Calculated properties

compound & symmetry & method & result & experimental value \\
\hline
alpha-AgGaO2 & R-3m & fully quasi-harmonic phonons in HSE06 (with r²SCAN's k-mesh correction) & mean linear thermal expansivity at room temperature from fully quasi-harmonic HSE06 phonons 8.6 ppm/K & - \\
chalcopyrite BeGeN$_2$ & - & fully quasi-harmonic phonons in HSE06 (with r²SCAN's k-mesh correction) & mean linear thermal expansivity at room temperature from fully quasi-harmonic HSE06 phonons 3.7 ppm/K & - \\
thortveitite-type Sc$_2$Si$_2$O$_7$ & - & fully quasi-harmonic phonons in HSE06 (with r²SCAN's k-mesh correction) & mean linear thermal expansivity at room temperature from fully quasi-harmonic HSE06 phonons 2.8 ppm/K & linear thermal expansion coefficient 5.4 10⁻⁶/K (polycrystal, 295 to 1523 K, dilatometry up to 1250 °C) \\
BeLi$_2$GeS$_4$ & No. 82 & fully quasi-harmonic phonons in HSE06 (with r²SCAN's k-mesh correction) & mean linear thermal expansivity at room temperature from fully quasi-harmonic HSE06 phonons 11.9 ppm/K & - \\
3R-AlCuO$_2$ & - & fully quasi-harmonic phonons in HSE06 (with r²SCAN's k-mesh correction) & mean linear thermal expansivity at room temperature from fully quasi-harmonic HSE06 phonons 6.6 ppm/K & linear thermal expansion coefficient 11 10⁻⁶/K (delafossite, along a) \\
PrBO3 & C2/c & fully quasi-harmonic phonons in HSE06 (with r²SCAN's k-mesh correction) & mean linear thermal expansivity at room temperature from fully quasi-harmonic HSE06 phonons 6.7 ppm/K & - \\
MnGeO$_4$ & No. 65 & DFT-HSE06 & mean linear thermal expansivity at room temperature from fully quasi-harmonic HSE06 phonons 5.3 ppm/K; fraction of the positive contribution to thermal expansion canceled by modes with negative Grüneisen parameters at room temperature (HSE06) 0.00 % & - \\
BeB$_2$O$_4$ & No. 148 & fully quasi-harmonic phonons in HSE06 (with r²SCAN's k-mesh correction) & mean linear thermal expansivity at room temperature from fully quasi-harmonic HSE06 phonons 2.6 ppm/K & - \\
NbYO$_4$ & No. 141 & fully quasi-harmonic phonons in HSE06 (with r²SCAN's k-mesh correction) & mean linear thermal expansivity at room temperature from fully quasi-harmonic HSE06 phonons 4.7 ppm/K & - \\
GaY$_3$Te$_6$ & No. 36 & fully quasi-harmonic phonons in HSE06 (with r²SCAN's k-mesh correction) & mean linear thermal expansivity at room temperature from fully quasi-harmonic HSE06 phonons 12.9 ppm/K & - \\
ZrSiO4 & I41/amd & fully quasi-harmonic phonons in HSE06 (with r²SCAN's k-mesh correction) & mean linear thermal expansivity at room temperature from fully quasi-harmonic HSE06 phonons 3.0 ppm/K & linear thermal expansion coefficient 4.62 10⁻⁶/K (zircon, 298 to 1273 K) \\
WY$_2$N$_4$ & No. 62 & fully quasi-harmonic phonons in HSE06 (with r²SCAN's k-mesh correction) & mean linear thermal expansivity at room temperature from fully quasi-harmonic HSE06 phonons 6.2 ppm/K & - \\
Be$_2$ZnS$_3$ & No. 44 & fully quasi-harmonic phonons in HSE06 (with r²SCAN's k-mesh correction) & mean linear thermal expansivity at room temperature from fully quasi-harmonic HSE06 phonons 7.0 ppm/K & - \\
Hf3ZrNb2Al2 & Pm & fully quasi-harmonic phonons in HSE06 (with r²SCAN's k-mesh correction) & mean linear thermal expansivity at room temperature from fully quasi-harmonic HSE06 phonons 8.3 ppm/K & - \\